## half-Heusler LuNiSb (space group F-43m), ε<sub>biax</sub> = +1.2% in the (111) plane
DFT (LDA) results
volume: 19.2 Å³ per atom
expt.: unstrained LuNiSb (F-43m): volume = 20.04 Å³/atom (diffraction)

## tetragonal BiOCl (space group P4/nmm)
PBE+D3 results
volume: 19.1 Å³ per atom
expt.: volume = 18.59 Å³/atom (diffraction)

## Hf1 Ti2 (space group C2/m), -1.2% uniaxial deformation along [001]
DFT-PBE results
volume: 19.1 Å³ per atom

## Nb1 Si4 Ti2 V1 (space group Pmmm)
DFT-PBEsol results
volume: 14.1 Å³ per atom

## Sr2PdO3 (space group Immm), -1% uniaxial strain along [001]
DFT-r2SCAN results
volume: 15.1 Å³ per atom
expt.: unstrained Sr2PdO3 (Immm): volume = 15.05 Å³/atom (diffraction)

## Mo1 W3 (space group R-3m), ε<sub>biax</sub> = +1% in the (0001) plane
DFT-PBE results
volume: 16.3 Å³ per atom

## LaYAl2O6 (space group Imm2)
DFT-PBEsol results
volume: 10.5 Å³ per atom

## Ba1 Hf1 O6 Sr1 Ti1 (space group Pmmm)
DFT-PBEsol results
volume: 13.1 Å³ per atom